Computed values

PET-OMAD-S (machine-learned potential) run on molybdenum mononitride (P-6m2), on the lattice of NbN (remark: without LO-TO splitting) finished: highest optical phonon frequency at Γ = 422 cm⁻¹
PBEsol run on Fe-Co-Mn compound FeCo2Mn (Pmmm) finished: electronic DOS in a window of about ±0.2 eV centered on the Fermi energy = 1.281 states/eV per atom, mean Fermi speed = 2.544 10⁵ m/s, spin polarisation in the vicinity of the Fermi level = 20.97 %, maximum atom-resolved spin moment = 1.873 μ_B
PBEsol run on lanthanum iron oxide (Pm-3m) finished: V/N = 11.0 Å³ per atom [experiment: LaFeO3 (Pnma): volume = 12.14 Å³/atom (275 K, diffraction)]
PBE run on CaHfO6PbTi (I-4), -2% biaxial strain in the (110) plane finished: V/N = 12.5 Å³ per atom